Crystal & Symmetry & experiment & Functional & V/N [Å³ per atom] \\
\hline
cubic LAO & Pm3̄m & volume 11.08 Å³/atom (diffraction) & PBE & 11.1 \\
monoclinic ordered Cd₀.₄Hg₀.₂Zn₀.₄Se₀.₂S₀.₈ & Cm & - & Stillinger-Weber (force field) & 23.5 \\
monoclinic Ba₂Ca₅ & C2/m & - & PET-OMat-S (machine-learned potential) & 47.7 \\
orthorhombic nickel germanide & Pnma & volume 13.40 Å³/atom (diffraction) & PBEsol & 13.1 \\